DFT results

OFR2 predicts that tetragonal In2ScAgPd2 (No. 107) (remark: doubtful: it includes the strain energy of another functional's geometry) has an excess enthalpy over a mechanical mixture of P4/mmm In2ScPd3 and P4/mmm In2ScAg3 of -6.352 meV atom⁻¹.
r²SCAN+rVV10 gives the (100) facet of orthorhombic Pt2GeSi (No. 51) (thickness t = 4.9 Å) (remark: doubtful: the k-mesh, or the interpolation on it, may be too coarse) a work function Φ of 5.02 eV.
HSE06 hybrid DFT predicts that the (11-20) facet of hexagonal Gd2O3 (thickness t = 3.7 Å) has a computed energy gap of 3.75 eV. Measurements on bulk Gd2O3 (Ia-3) find a band gap of 5.4 eV (at an unstated temperature).
r2SCAN meta-GGA predicts that neutral zinc on the strontium site in tetragonal SrZn2InGa (No. 107) (supercell of 25 atoms) has a DOS near EF (about ±0.4 eV) of 0.339 states/eV per atom.
MS0 gives the (11-20) facet of rhombohedral Ag6Al (No. 148) (thickness t = 7.6 Å) a DOS near EF (about ±0.2 eV) of 0.360 states/eV per atom.
r2SCAN meta-GGA gives the (100) facet of tetragonal UBiTe (No. 129) (thickness t = 6.5 Å) (remark: doubtful: it includes the strain energy of another functional's geometry) a specific surface energy of 0.75 J m⁻².
DFT-LDA predicts that As substituting for Si in FeSi (Pm-3m) (1 in 16) has a DOS near EF (about ±0.4 eV) of 0.616 states/eV per atom.
DFT (PBEsol) gives a (010) film of NaGaO2 (≈7 Å thick, Na → Cu substitution at the outermost Na sites) an ionization potential (IP) of 5.72 eV.
BEEF-vdW predicts that a (10-10) film of Ti2Rh3Cu (about 7 Å thick ({211} on the underlying cubic axes), with Au for the outermost Cu) has a work function Φ of 4.46 eV.
HSE06 hybrid DFT predicts that the (100) facet of tetragonal SrRu2SiP (No. 107) (thickness t = 8.2 Å) has a computed energy gap of 0.00 eV.
HISS predicts that a neutral missing oxygen atom in hexagonal Sr2Zn2Sb2O (No. 194) (supercell of 42 atoms) has a computed largest gap near EF of 1.395 eV and a computed ε(lowest unoccupied) − ε(highest occupied) of 1.395 eV.
DFT (PBEsol) gives the (11-20) facet of rhombohedral CaSn2 (No. 166) (thickness t = 4.4 Å) a DOS near EF (about ±0.2 eV) of 0.506 states/eV per atom.
r²SCAN+rVV10 gives monoclinic Mg2SbAsTe4Br2 (No. 8) (remark: doubtful: it includes the strain energy of another functional's geometry) an excess enthalpy over a mechanical mixture of C2/m MgSbTe2Br and C2/m MgAsTe2Br of 2.556 meV atom⁻¹.
r2SCAN meta-GGA predicts that monoclinic CdHg5S2Se2Te2 (No. 5) has a computed energy gap of 0.00 eV.
HSE06 hybrid DFT predicts that the (10-10) facet of trigonal TaCrN (No. 157) (thickness t = 4.4 Å) has a work function Φ of 3.60 eV.
HSE06 hybrid DFT gives BaTiO3 (Amm2) a computed largest gap near EF of 3.836 eV and a computed ε(lowest unoccupied) − ε(highest occupied) of 3.836 eV. Experimentally, BaTiO3 (P4mm) has a band gap of 3.25 eV.
r2SCAN meta-GGA gives a neutral missing lead atom in tetragonal PbOsO3 (No. 141) (40-atom simulation cell, with respect to the elemental phases) a formation energy of 0.93 eV.
PET-OMAD-S (machine-learned potential) predicts that the (0001) facet of trigonal Nb4V2Mo3 (No. 164) (thickness t = 16.3 Å) has a specific surface energy of 3.03 J m⁻².
LAK predicts that the (010) facet of monoclinic ZrTiO4 (No. 13) (thickness t = 15.4 Å) (remark: doubtful: it includes the strain energy of another functional's geometry) has a specific surface energy of 0.67 J m⁻².
GAM gives ScZnIn2 (P4/mmm) a DOS near EF (about ±0.4 eV) of 0.388 states/eV per atom.
DFT-LDA predicts that the (11-20) surface of Np2NSb (R-3m) (6.7 Å film) (remark: doubtful: it includes the strain energy of another functional's geometry) has a specific surface energy of 1.40 J m⁻².
DFT (PBEsol) gives RbF2 (I4/mmm) a C44 of 8.55 GPa, a Poisson's ratio (Voigt–Reuss–Hill average) of 0.274, a polycrystalline longitudinal elastic wave velocity vl of 3.191 km s⁻¹, a transverse elastic wave velocity in the polycrystal of 1.779 km s⁻¹ and a Debye temperature derived from elastic moduli of 223.0 K.
DFT (PBEsol) gives neutral palladium on the molybdenum site in rhombohedral MoPd4 (No. 166) (35-atom cell, Pd-rich growth conditions) a formation energy of -0.59 eV.
HSE06 hybrid DFT gives Ge substituting for Al in Ta3Ru4Al (P4/mmm) (1 in 4) a ΔE_sub of 1.30 eV.
HISS gives the (100) facet of orthorhombic Cd5S3Te2 (No. 44) (thickness t = 6.5 Å) an ionization potential (IP) of 6.45 eV.
optB88-vdW gives a neutral missing sulfur atom (site 6 of 6) in trigonal CdHg3Zn2S6 (No. 156) (supercell of 36 atoms) a computed ε(lowest unoccupied) − ε(highest occupied) of 0.000 eV.
MS0 gives the (100) facet of tetragonal La2Pt2In (No. 127) (thickness t = 3.9 Å) a computed energy gap of 0.00 eV.
N12 gives tetragonal LaPd7As2 (No. 139) a computed energy gap of 0.00 eV.
DFT-LDA gives tetragonal RhSn2 (No. 140) a DOS near EF (about ±0.4 eV) of 0.394 states/eV per atom.
r2SCAN meta-GGA predicts that the (11-20) facet of hexagonal SrTiSn3 (No. 194) (thickness t = 13.8 Å) has a work function Φ of 4.21 eV.
r2SCAN meta-GGA predicts that neutral sodium on the silver site in trigonal K2NaAg3C6N6 (No. 162) (36-atom simulation cell, with respect to the elemental phases) has a formation energy of -1.22 eV.
optB88-vdW predicts that Au substituting for Cu in TiCuAl (I4mm) (1 in 9) has a DOS near EF (about ±0.4 eV) of 0.694 states/eV per atom.